BiSbSeTe2 in C2/m, No. 12, atomically thin sheet, 1-layer slab; DFT-LDA; ionization energy 5.4 eV
Rb4HCl3(110) surface in P4/mmm, No. 123, 9.7 Å slab; DFT (PBE); ionization energy 3.9 eV
Ga2AlSb3(11-20) surface in P3m1, No. 156, 4.4 Å slab; r2SCAN meta-GGA; ionization energy 5.1 eV
HfTiO4 in Pmn21, (100) surface, 3.9 Å film; DFT (PBE); ionization energy 7.6 eV
Si3H, atomically thin sheet, Cl-terminated in place of the outermost H; r2SCAN meta-GGA; ionization energy 5.9 eV
hexagonal gallium mononitride(10-10) surface, 11.0 Å slab; r2SCAN meta-GGA; ionization energy 6.0 eV; vs experiment: GaN (P63mc): ionisation energy 7.5 eV (p-type; sum of electron affinity and band gap)
cubic KSF(110) surface in Fm-3m, No. 225, 5.7 Å slab; HSE06@PBE; ionization energy 10.1 eV
CsRbPt3S4 in Fmm2, (110) surface, 5.5 Å film; DFT (PBEsol); ionization energy 3.5 eV
GeSi2C2Sn in I-4m2, (100) surface, 3.5 Å film; WC; ionization energy 4.0 eV
MoW2S6, atomically thin sheet; PBE+rVV10L; ionization energy 5.8 eV
Ga2TeSe in R3m, sheet, 3 layers; HSE06@PBE (remark: doubtful); ionization energy 5.7 eV
Na3ScCl6 in P21/c, (010) surface, 10.8 Å film; DFT (PBE); ionization energy 7.1 eV
AlBSb2(11-20) surface in R3m, No. 160, 4.0 Å slab; r2SCAN meta-GGA; ionization energy 5.4 eV
InGaSeTe in R3m, No. 160, atomically thin sheet, 1-layer slab; HSE06@PBE (remark: doubtful); ionization energy 5.2 eV
HfZrSe4 in P21/m, (010) surface, 7.9 Å film; HSE06@PBE; ionization energy 5.6 eV
MgLiBi(110) surface in F-43m, No. 216, 4.6 Å slab; DFT (PBE) (remark: doubtful: the cells may differ in a second way, such as a distortion that only some of them made, so their differences needn't come from the stated change); ionization energy 4.3 eV
anatase hafnium(IV) oxide(100) surface, 4.0 Å slab; HSE06@PBE; ionization energy 8.3 eV
hafnium(IV) carbide(10-10) surface in P6_3mc, No. 186, 9.8 Å slab; DFT (PBEsol); ionization energy 3.4 eV
CdSb4(001) surface in P2_1/c, No. 14, 18.1 Å slab; RPBE; ionization energy 4.5 eV
aluminum orthotantalate(100) surface in C2/m, No. 12, 17.4 Å slab; HSE06@PBE; ionization energy 8.8 eV
wurtzite CdS in P63mc, (11-20) surface, 8.4 Å film; DFT (PBE); ionization energy 6.1 eV; vs experiment: CdS (P63mc): ionisation energy 7.26 eV (photoemission)
GeAsSe in Pnna, No. 52, atomically thin sheet, 1-layer slab; PBEsol+D3(BJ); ionization energy 5.4 eV
BiSbTe3 in R3m, No. 160, atomically thin sheet, 2 monolayers; r2SCAN+D3(BJ) (remark: doubtful); ionization energy 4.9 eV
Ge4H, atomically thin sheet, F-terminated in place of the outermost H; DFT (PBE); ionization energy 7.1 eV